ordered HfSi₁.₂₅Ge₀.₇₅ in Cm; GGA-PBEsol; lowest optical phonon frequency at Γ (imaginary shown as negative) 99.81 cm⁻¹
SrHF (strontium hydride fluoride) in P4/nmm; PBEsol+D3; formation energy -2.28 eV/atom
Nb12WO33 in C2, -1% biaxial strain in the (100) plane; RS-DDH; computed energy band gap 3.80 eV
PbS₂Sn in Amm2; LDA; electron effective mass 0.19 m0
Ag3Sn in P63/mmc; SevenNet-0 (machine-learned potential); formation energy -0.03 eV/atom [measured: Ag3Sn (Pmmn): formation enthalpy -18.76 kJ/mol (298.15 K, solid-state EMF at 327-427 K)]
FeSi₂Ti₂ in P4/mbm, (100) biaxial strain, ε∥ = +1.5%, ε⊥ = 0; r²SCAN; near-Fermi-level density of states (DOS, window half-width ≈ 0.2 eV) 0.441 states/eV per atom; spin polarization near the Fermi level -19.80 %; largest atomic spin magnetic moment 2.367 μB
NiMoCl6 in R-3; HSE; V/N 21.9 A^3/atom
Ti2AlC MAX phase in P63/mmc, +2% uniaxial strain along [0001], other dimensions held; r²SCAN; computed energy band gap 0.00 eV [measured: unstrained Ti2AlC (MAX phase, P63/mmc): band gap 0 eV (a metal, no gap)]
SiGeS4 in I-4; LDA; computed energy band gap 2.42 eV
As₄Te₃ in R3̄m, (0001) in-plane biaxial strain of -2.4%; SCAN+rVV10; V/N 24.5 A^3/atom
Pd₃Se₂ in Cmcm; GGA-PBEsol; near-Fermi-level density of states (DOS, window half-width ≈ 0.2 eV) 0.600 states/eV per atom
Ca₃SeTe₂ in P3̄m1; GGA-PBEsol; formation energy -1.78 eV/atom
NpP₂ in P4/nmm; LDA+SOC; magnetic moment per atom 0.55 μB per atom
Zr2CrAg in P4/mmm, on the lattice of Zr2MoAg; r²SCAN; mean distance to the closest neighbouring atom 2.886 angstrom; average distance from the Cr site to its 8 nearest neighbors 2.834 angstrom
ScIrCoSi in F-43m; v2-sregTM; near-Fermi-level density of states (DOS, window half-width ≈ 0.2 eV) 0.283 states/eV per atom; mean Fermi speed 4.847 10⁵ m/s; spin polarization near the Fermi level 96.07 %; largest atomic spin magnetic moment 1.111 μB
AgCd2GaSe4 in Cm, -1% biaxial strain in the (010) plane; GGA-PBEsol; V/N 26.1 A^3/atom